Compound	Space group	System	Functional	Remark	Result	measured
AlAs2In2P	#8	-	PET-OMAD-S+D3(BJ) (machine-learned potential)	-	shear modulus (Hill average) 28.81 GPa; Young's modulus (Hill average) 75.57 GPa; Poisson's ratio (Hill average) 0.311; Vickers hardness (empirical estimate) 4.350 GPa	-
Bi4GeSnTe8	#8	-	PET-OMAD-S+D3(BJ) (machine-learned potential)	-	volume 30.2 Å³ per atom	-
wurtzite TeZn	-	at a (0001) biaxial strain of +1%	PBE	-	lattice constant a 4.403 Å; lattice constant c 7.109 Å	unstrained TeZn (P63mc): a = 4.27, c = 6.99 Å (diffraction)
PdZnAl4	I422	Sn substituting for Zn, 1 in 4	PW91	doubtful: it includes the strain energy of another functional's geometry	substitution energy 1.20 eV	-
O3Sb2 (001)	#56	t_film = 5.4 Å	PBEsol	-	mean distance to the nearest neighbour 1.989 Å; distance between the film's outermost nuclei 4.774 Å; shortest distance between two atoms 1.981 Å	-
V2TaMoC4	C2/m	neutral Mo vacancy, 32-atom cell, from the pure elements	r2SCAN+D3(BJ)+SOC	doubtful: it includes the strain energy of another functional's geometry	formation energy 2.78 eV	-
B4 MgO	-	neutral native Mg interstitial, supercell size: 36 atoms, chemical potential limit: O-rich	PBEsol	-	formation energy 9.88 eV	-
ordered Ga0.5Al0.5P (11-20)	#156	t_film = 5.8 Å	LDA	doubtful: it includes the strain energy of another functional's geometry	surface energy 1.05 J/m²	-
CdMg2O6Zn3	#5	-	MACE-MPA-0 (machine-learned potential)	-	shear modulus (Hill average) 36.58 GPa; Young's modulus (Hill average) 98.87 GPa; highest zone-centre vibration of the computed cell 517.1 cm⁻¹; energy of mixing from CdZnO2 and MgZnO2 in the P-4m2 structure 3.625 meV/atom; Poisson's ratio (Hill average) 0.351; longitudinal speed of sound in a polycrystal 5.748 km/s	-
Mo4Ta3Ti	#35	-	PBEsol	-	density of states within about 0.4 eV of the Fermi level 0.873 states/eV per atom	-
InGa3Se3S	P3m1	Sn substituting for In, 1 in 4	PBE+D3(BJ)	-	lattice constant a 3.796 Å; lattice constant c 15.96 Å; mean distance from the doped site to its 4 nearest neighbours 2.692 Å; change in volume per atom 0.507 %	-
O4SnV	#109	-	AM05	-	net magnetic moment 0.17 μB per atom	-